Computed values

With DFT-PBEsol, we obtain for Cd3SnTe4 (space group R-3m) (remark: without LO-TO splitting) a highest zone-center phonon frequency of 144 cm-1.
Calculations on In2BNP2 (space group Cm) with DFT-PBEsol yield a formation energy of -0.09 eV/atom.
Calculations on Cs2Ca2AsBi (space group P4mm) with PET-OMAD-S (machine-learned potential) yield a lowest optical phonon at the zone centre (negative if imaginary) of 37.72 cm⁻¹, a mean lattice thermal conductivity at 300 K of 0.849 W/(m K), a lattice thermal conductivity across the c axis at 300 K of 1.089 W/(m K), a lattice thermal conductivity along the c axis at 300 K of 0.368 W/(m K) and a mean lattice thermal conductivity at 300 K with a single isotope of each element of 0.858 W/(m K).
Calculations on zinc-blende HgTe with DFT-r2SCAN yield a lattice constant a of 6.579 Å, a density of 7.657 g/cm³, a mean distance to the nearest neighbour of 2.849 Å and a mean distance from Hg to its 4 nearest neighbours of 2.849 Å. In the lab, it shows a = 6.43 Å (zincblende, 298 K) and a density of 8.081 g/cm³ (single crystal, 290 K).
Calculations on B2NP (space group P-4m2) (+1.2% biaxial strain in the (110) plane) with DFT-PBEsol (remark: without LO-TO splitting) yield a highest zone-center phonon frequency of 957 cm-1.
Calculations on YZn3Cu2 (space group Cmmm) with DFT-HSE06 yield a volume of 16.4 Å³/atom.
With DFT-HSE06, we obtain for Mg4AuGa (space group I422) a volume of 20.3 Å³/atom.
With SevenNet-l3i5 (machine-learned potential), we obtain for MgLa2ZrO6 (space group R3) a formation energy of -3.27 eV/atom.
With DFT-PBEsol, we obtain for K3AgZn2Se4 (space group Cm) (remark: without LO-TO splitting) a highest zone-center phonon frequency of 242 cm-1.
With DFT-r2SCAN, we obtain for TaMo5 (space group Cmmm) (+2% biaxial strain in the (001) plane) a lowest optical phonon at the zone centre (negative if imaginary) of 154.0 cm⁻¹.
Calculations on Sc4Se3SCl4 (space group Fmm2) with r2SCAN+rVV10 yield a formation energy of -2.26 eV/atom.
Calculations on BaZnPH (space group P3m1) with DFT-PBEsol yield an elastic Debye temperature of 346.8 K.
Calculations on Pb5C4Ge (space group I-4m2) (-0.5% biaxial strain in the (001) plane) with DFT-r2SCAN yield a strain normal to the (001) plane of 0.495 %.
With Tersoff (force field), we obtain for Si5C3 (space group I-42m) (-1.5% uniaxial strain along [001]) a volume of 12.4 Å³/atom.
With DFT-r2SCAN, we obtain for ZrAgGa2 (space group P4/mmm) (+3% biaxial strain in the (001) plane) a volume of 18.1 Å³/atom.
With DFT-HSE06, we obtain for Ga3As2Sb (space group P3m1) (on the lattice of In3As2Sb) a computed band gap of 0.00 eV.
With DFT (LDA), we obtain for Ta4NiAl (space group I422) a volume of 15.7 Å³/atom.
Calculations on ZnGa2GeN4 (space group I-42m) (+4.5% biaxial strain in the (001) plane, other dimensions held) with mBJ yield a computed band gap of 2.27 eV. As measured, unstrained ZnGa2GeN4 (alloy, P63mc) has a band gap of 3.02 eV.
With DFT-HSE06, we obtain for CuInSn (space group P42/mmc) a volume of 21.7 Å³/atom.
Calculations on CaGeO (space group P4/nmm) with WC (remark: doubtful: it includes the strain energy of another functional's geometry) yield a formation energy of -1.75 eV/atom.
Calculations on Ga3AlN3P (space group P3m1) with DFT-PBEsol (remark: without LO-TO splitting) yield a highest zone-center phonon frequency of 703 cm-1.
Calculations on Li2CrOBr5 (space group Cm) with DFT-HSE06 (remark: without LO-TO splitting) yield a highest zone-center phonon frequency of 1134 cm-1.
With DFT-PBEsol, we obtain for ZrIr2Zn (space group P4/mmm) a lowest optical phonon at the zone centre (negative if imaginary) of 122.1 cm⁻¹.
Calculations on TiMoAl2 (space group Imm2) with MACE-MPA-0 (machine-learned potential) yield a volume of 15.5 Å³/atom.